Simulation summary

4H-Ge (P6₃/mmc, #194) ((0001) plane strained biaxially by -2.4%) was studied in PET-OMat-S (machine-learned potential) (remark: without LO-TO splitting), where its highest phonon wavenumber at q = 0 (without LO–TO splitting) equals 292 1/cm. As measured, unstrained Ge (diamond, Fd-3m) has a highest zone-centre phonon of 300.6 cm⁻¹ (Raman).

Within DFT (PBE), Cu2Ni (I4/mmm) is found to have a mean Fermi velocity ⟨vF⟩ of 4.402 10⁵ m/s.

Within DFT (PBEsol), HgZnSTe (R3m, #160) (remark: doubtful: it includes the strain energy of another functional's geometry) is found to have a ΔHf of -0.34 eV per atom.

AgNaS (Pnma, #62) was studied in SevenNet-0 (machine-learned potential), where its ΔHf equals -0.54 eV per atom.

Within r2SCAN meta-GGA, Ru₂TaTi (P4/mmm, #123) is found to have a N(E) within ~0.2 eV of EF of 0.727 states/eV per atom and a mean Fermi velocity ⟨vF⟩ of 3.253 10⁵ m/s.

SiO₂ (Ima2, #46) was studied in r2SCAN meta-GGA, where its calculated direct gap Eg,dir equals 6.698 eV. When SiO2 (P42/mnm) is measured, the optical gap is 8.75 eV (single crystal, 290 K, optical absorption threshold).

Within PW91, a sheet of Hf3TaSe8 (remark: doubtful: it includes the strain energy of another functional's geometry) is found to have a ΔHf of -1.19 eV per atom.

Pb5Se2Te3 (R-3m) was studied in PET-OMat-S (machine-learned potential), where its ΔHf equals -0.47 eV per atom.

Within r2SCAN meta-GGA, ReW₃ (P2/m, #10) ((001) plane strained biaxially by -1%) is found to have a N(E) within ~0.2 eV of EF of 0.643 states/eV per atom and a mean Fermi velocity ⟨vF⟩ of 6.542 10⁵ m/s.

Within r2SCAN meta-GGA, Ag₂Se (Pn-3m, #224) (remark: without LO-TO splitting) is found to have a highest phonon wavenumber at q = 0 (without LO–TO splitting) of 265 1/cm.

Within DFT-LDA, Ge₂SSe (Pm, #6) ((001) plane strained biaxially by +1%) is found to have a ΔE vs. the undeformed cell of 1.382 meV atom⁻¹ and an avg. in-plane stress (+ = tension) of 1.069 GPa.

Within DFT (PBE), SnSiSe4 (C2) (-1.5% biaxial strain in the (010) plane) is found to have an electron band mass of 0.46 m_0.